DFT results

Compound	Space group	System	Theory	Remark	Result	expt.
Sc2InGaB2N6	No. 5	-	DFT (LDA)	doubtful: it includes the strain energy of another functional's geometry	ΔEf -1.0 eV/atom	-
VPO5	P4/n	-	PET-OMat-S+D3(BJ) (machine-learned potential)	-	atomic volume 11 A^3/atom	VPO5 (Pnma): volume 11.87 Å³/atom (diffraction)
CoCu2	No. 139	-	MACE-MPA-0 (machine-learned potential)	-	single-crystal elastic constant C44 94.02 GPa; isotropic Poisson ratio (VRH) 0.323; longitudinal sound velocity vl (polycrystalline) 5.051 km s⁻¹; transverse sound velocity vt of the polycrystalline aggregate 2.581 km s⁻¹; elastic Debye temperature θD 380.1 K	-
Na2HgGeO4	No. 25	-	DFT-PBEsol	-	lowest optical phonon frequency at Γ (imaginary shown as negative) -292.6 1/cm	-
Co3NiSi8	No. 221	external pressure of 16 GPa	GFN1-xTB (tight binding)	-	atomic volume 13 A^3/atom	-
NaAgCl2	P4/mmm	-	DFT-PBE	-	ΔEf -1.2 eV/atom	-
cubic lead titanium oxide	-	-	HSEsol	-	computed min. direct gap 2.664 eV	-
NiCuAl	No. 216	-	PET-OMat-S (machine-learned potential)	-	Voigt–Reuss–Hill shear modulus 11.24 GPa; aggregate Young's modulus Y (VRH) 32.64 GPa; single-crystal elastic constant C11 128.7 GPa; single-crystal elastic constant C12 107.3 GPa; single-crystal elastic constant C44 11.63 GPa	-